DFT results

Sr2MnHfO6 in No. 87 by Boltzmann equation in r²SCAN+U => relative contribution of phonon coherences to the lattice thermal conductivity at room temperature (BTE, r2SCAN+U) 12.00 %, r2SCAN+U BTE mode-averaged phonon linewidth normalized by frequency at room temperature 2.75 %
Zn2TeSe in No. 160 by HSE06+D3 => net magnetic moment μ 0.0 μ_B/atom
HoPt4B in P6/mmm by r2SCAN => heat of formation -0.8 eV/atom
AgZn2InTe4 in I-42m by HSE06 => BTE-calculated a-axis lattice thermal conductivity κ_L at room temperature at the HSE06 level 4.30 W m⁻¹ K⁻¹, b-axis lattice thermal conductivity at room temperature (HSE06, phonon BTE) 4.30 W m⁻¹ K⁻¹, phonon thermal conductivity along c at room temperature from Boltzmann transport calculations with the HSE06 hybrid functional 4.23 W m⁻¹ K⁻¹, Λ at κ_cum/κ_L = 0.5 (HSE06 phonon BTE, 300 K) 128.0 nm, isotopically pure mean κ_L at room temperature (HSE06, BTE) 4.32 W m⁻¹ K⁻¹, relative weight of the four-phonon channel in the scattering of phonons that carry heat, from HSE06-based Boltzmann transport at room temperature 19.5 %
Ca2(CN2)F2 in P-3m1 by HSE06+D3 => cell volume per atom 14 Å³/atom
(11-20) FeCo3Al2 surface in No. 164 by r²SCAN+rVV10 => E_vac − E_F 4.9 eV
MgHgZn2S4 in I-4, temperature: 300, grain: 20 by r2SCAN => r2SCAN-BTE phonon thermal conductivity at room temperature, maximised over all directions 3.33 W m⁻¹ K⁻¹, lattice contribution to the thermal conductivity at room temperature (directional average, single isotope per element, r2SCAN + BTE) 3.31 W m⁻¹ K⁻¹, τ_4ph⁻¹/τ_tot⁻¹ for heat-carrying modes (r2SCAN-BTE, T = 300 K) 25.3 %, mean free path above which phonons carry half of the heat at room temperature (Boltzmann transport, r²SCAN) 128.0 nm, a-axis lattice thermal conductivity at room temperature (r2SCAN, phonon BTE) 3.33 W m⁻¹ K⁻¹, phonon thermal conductivity along b at room temperature from r²SCAN Boltzmann transport calculations 3.33 W m⁻¹ K⁻¹
β-Mn2V2O7 by r²SCAN+U => calculated band gap 1.3 eV [expt.: band gap = 1.75 eV (beta, monoclinic thortveitite-like, powder, UV-vis diffuse reflectance)]
SrSbO2Cl in No. 63 by G₀W₀@r²SCAN (remark: or more) => G₀W₀ quasiparticle hole mass in the direction of largest mass 50 m₀
Sr3In in P63/m by r2SCAN => modulus of rigidity 10 GPa, Young's modulus of elasticity 25 GPa
LiSc2O3 in No. 71 by r2SCAN => heat of formation -3.2 eV/atom
12R-Rb2LiFeF6 by r²SCAN+U (remark: the magnetic order is undecided) => net magnetic moment μ 0.0 μ_B/atom
CdCN2 in No. 166 by r2SCAN => a-axis lattice thermal conductivity at room temperature (r2SCAN, phonon BTE) 5.53 W m⁻¹ K⁻¹, phonon thermal conductivity along b at room temperature from r²SCAN Boltzmann transport calculations 5.53 W m⁻¹ K⁻¹, κ_ph ∥ c (300 K, BTE, r2SCAN) 9.19 W m⁻¹ K⁻¹, mean free path above which phonons carry half of the heat at room temperature (Boltzmann transport, r²SCAN) 31.1 nm, lattice contribution to the thermal conductivity at room temperature (directional average, single isotope per element, r2SCAN + BTE) 6.81 W m⁻¹ K⁻¹, τ_4ph⁻¹/τ_tot⁻¹ for heat-carrying modes (r2SCAN-BTE, T = 300 K) 23.0 %
BaMgTe2 in Pnma, temperature: 300 by r²SCAN+rVV10 => κ_ph ∥ c (300 K, BTE, r2SCAN) 1.22 W m⁻¹ K⁻¹
Sc3SiSe2 in No. 71 by r2SCAN => cell volume per atom 20 Å³/atom
Fe3Zn10 in No. 42 by r2SCAN => calculated band gap 0.0 eV
Ti2GaGe3 in Amm2 by isotropic Eliashberg theory in r²SCAN => T_c from the isotropic Eliashberg equations using r2SCAN with any SOC correction applied 0.0 K
Cu2MgSiSe2S2 in No. 5 by HSE06+D3 => cell volume per atom 20 Å³/atom
Tb4Se5 in I4/m by isotropic Eliashberg theory in r²SCAN => superconducting critical temperature T_c from the isotropic Eliashberg equations 0.1 K
Sr2SiS4 in No. 4 by DD-r²SCANH with spin-orbit coupling => calculated band gap 4.8 eV [expt.: Sr2SiS4 (monoclinic P21/m): band gap = 4.35 eV (powder, diffuse reflectance)]
Cs3AuGe4 in No. 59 by HSE06 => calculated direct band gap 1.45 eV
InSiTe3 in No. 148 by HSE06 => calculated band gap 1.3 eV
(101) Cu2ZnGeTe2S2 surface in No. 1 by r2SCAN => specific surface energy 0.4 J/m^2
BaPtBi in No. 187 by r²SCAN+rVV10 => density 9.75 g/cm^3, energy above the lowest-energy combination of other phases 10 meV/atom, cohesive energy (E_coh) 4.50 eV/atom, N(E_F) 0.65 per eV per atom
MgCdSe2 in P-4m2, (112) surface by r2SCAN => specific surface energy 0.5 J/m^2
2H-GaSb by r2SCAN => density 5.52 g/cm^3, energy above the lowest-energy combination of other phases 12 meV/atom, cohesive energy (E_coh) 2.92 eV/atom [expt.: GaSb (F-43m): density = 5.619 g/cm³ (single crystal, 293 K); GaSb (zinc blende, F-43m): cohesive energy = 580 kJ/mol]
CaMgBi2 in No. 129 by r²SCAN+rVV10 => cell volume per atom 29 Å³/atom
2H-WTe2, carriers: holes by HSE06 => hole mass m_h along the lowest-mass direction with the HSE06 hybrid functional 0.32 m₀, m_h* in the heaviest direction (HSE06) 3.05 m₀, assured DOS mass m_d* for holes from HSE06 0.87 m₀, hole Fermi surface complexity factor (HSE06) 2.6, assured valence-band Fermi surface complexity factor N_v*K* from HSE06 2.6, min[E_VB1(k) − E_VB2(k)] for the top two valence bands near the VBM (HSE06) 0.61 eV
TiS3 in P21/m by Boltzmann equation in r²SCAN+rVV10 => fraction of the phonon thermal conductivity carried by interband tunneling at room temperature (r2SCAN BTE) 2.00 %, ratio of maximum to minimum directional lattice thermal conductivity at room temperature from the Boltzmann transport equation with the r2SCAN functional 9.39, lattice thermal conductivity along the least conductive direction at room temperature (dispersion-corrected r2SCAN) 1.70 W m⁻¹ K⁻¹, mean relative phonon linewidth at room temperature (dispersion-corrected r2SCAN) 2.5 %, average lattice thermal conductivity at room temperature from the Boltzmann transport equation with r2SCAN 8.43 W m⁻¹ K⁻¹ [expt.: thermal conductivity = 3.5 W/(m K) (polycrystal, 95% dense, laser flash diffusivity from 323 K)]
Rb2GeSe3 in C2/m by r²SCAN+rVV10 => heat of formation -1.0 eV/atom
In4Sn3O12 in No. 2 by HSE06 => heat of formation -1.6 eV/atom
HgInAsSe in No. 160 by r²SCAN+rVV10 => net magnetic moment μ 0.0 μ_B/atom